[HISS+SOC] Bi5SbS3Te6 (space group Cm), sheet, 2 layers (remark: doubtful: the gap is so narrow that the bands may be crossed or inverted): calculated Eg (direct) = 0.110 eV
[HSE06] wolframite-type zinc molybdate, (110)-oriented surface, 7.2 Å thick: calculated Eg (direct) = 4.325 eV [observed: bulk ZnMoO4 (wolframite, P2/c): band gap 3.22 eV]
[r2SCAN] Ga6P5As (space group P31m), (10-10)-oriented surface, 5.8 Å thick: calculated Eg (direct) = 1.681 eV
[HSE06] RuSeTe (space group P2_13), (001)-oriented surface, 12.3 Å thick: calculated Eg (direct) = 1.548 eV
[HSE06] scandium vanadate (space group P2/c), (010)-oriented surface, 5.2 Å thick: calculated Eg (direct) = 4.519 eV [observed: bulk ScVO4 (I41/amd): optical gap 3.49 eV (77 K, lowest band of the luminescence excitation spectrum)]
[HSE06] zinc selenide (space group Pmmn): calculated Eg (direct) = 2.356 eV [observed: ZnSe (cubic, F-43m): band gap 2.67 eV (300 K)]
[HSE06] vacancy-ordered double perovskite rubidium hexachlorozirconate (space group Fm-3m), (111)-oriented surface, 11.7 Å thick: calculated Eg (direct) = 5.094 eV
[HSE06@PBE] SiGe2N4 (space group P21/m), (010) surface, 6.0 Å film: calculated Eg (direct) = 2.675 eV
[N12-SX] 2H-copper aluminum oxide (space group P6_3/mmc), (10-10)-oriented surface, 9.9 Å thick: calculated Eg (direct) = 3.523 eV
[HSE03] AsSe2 (space group C2): calculated Eg (direct) = 1.965 eV
[HSE06] ZnAg2SiO4 (space group I-4): calculated Eg (direct) = 2.523 eV
[HSEsol] thallium fluoride, slab cut parallel to the (010) plane, roughly 9 Å in thickness, outermost Tl sites occupied by In: calculated Eg (direct) = 3.069 eV
[N12-SX] IrSbTe (space group P2_13), (001)-oriented surface, 6.4 Å thick: calculated Eg (direct) = 0.784 eV
[HSE06] GaRbCs2F6 (space group Fm-3m), (110)-oriented surface, 12.9 Å thick: calculated Eg (direct) = 6.989 eV
[HSEsol] ordered GaAs0.4Sb0.6 (space group I-4m2), (100)-oriented surface, 8.4 Å thick: calculated Eg (direct) = 1.088 eV
[r²SCAN+D3(BJ)] Rb4OBr2 (space group I4/mmm), (100)-oriented surface, 13.5 Å thick: calculated Eg (direct) = 0.938 eV
[HSE06] AgCsBr2, slab cut parallel to the (100) plane, roughly 10 Å in thickness, outermost Ag sites occupied by Cu: calculated Eg (direct) = 3.635 eV
[HSE06] HgSrO2, slab cut parallel to the (11-20) plane, roughly 12 Å in thickness, outermost Hg sites occupied by Cd: calculated Eg (direct) = 3.788 eV
[HISS] ordered K0.4Li0.6Br (space group C2/m), (010)-oriented surface, 4.2 Å thick: calculated Eg (direct) = 6.149 eV
[HISS] Zn2Cd3Se2Te3 (space group Imm2): calculated Eg (direct) = 1.792 eV
[PBEsol] CsRbCd2P2 (space group P-3m1), (11-20) surface, 11.0 Å film: calculated Eg (direct) = 0.778 eV
[MS0] Zn4HgS3Se2 (space group Imm2), (100)-oriented surface, 7.9 Å thick: calculated Eg (direct) = 1.846 eV
[PBEsol] PtCs2F4Cl2 (space group I4/mmm), (100)-oriented surface, 3.5 Å thick: calculated Eg (direct) = 2.221 eV
[sX-LDA] HfNH (space group F-43m): calculated Eg (direct) = 2.771 eV
[HSE06] 14H polytype of lead iodide, atomically thin sheet, 4-layer stack: calculated Eg (direct) = 3.012 eV [observed: PbI2 (R-3m): band gap 2.8 eV (film, 2 layers, scanning tunnelling spectroscopy)]
[HSE06@PBE] rock salt sodium chloride, (001)-oriented surface, 5.6 Å thick: calculated Eg (direct) = 6.399 eV [observed: bulk NaCl (Fm-3m): band gap 9.0 eV]
[LDA] CsHO (space group Pnma), (110)-oriented surface, 9.2 Å thick: calculated Eg (direct) = 2.900 eV
[HSE12s] Al2BAs3, slab cut parallel to the (010) plane, film thickness ~11 Å, plane indexed on the ordered lattice, P replacing the outermost As atoms: calculated Eg (direct) = 1.464 eV
[HISS] ZnSnSSe (space group P3m1): calculated Eg (direct) = 2.029 eV, direction-averaged hole mass mh (harmonic mean) = 0.411 m_0
[HSE06] HfSnS3Se (space group Imm2): calculated Eg (direct) = 0.923 eV, direction-averaged hole mass mh (harmonic mean) = 0.409 m_0
[GW (G0W0 from r²SCAN)] scheelite-type barium molybdate (space group I4_1/a), (001)-oriented surface, 9.5 Å thick: calculated Eg (direct) = 7.118 eV [observed: bulk BaMoO4 (scheelite, I41/a): optical gap 4.3 eV (powder, solid-state synthesis at 900 C, crystallite size 154 nm, UV-Vis absorption)]
[HSE06] Sc2YN3 (space group P4/nmm), (001)-oriented surface, 13.8 Å thick: calculated Eg (direct) = 1.058 eV